According to HSE06, chalcopyrite NaPN2 [I-42d, No. 122] has a V/N of 10.7 Å³/atom. When it is measured, the volume is 10.78 Å³/atom (diffraction).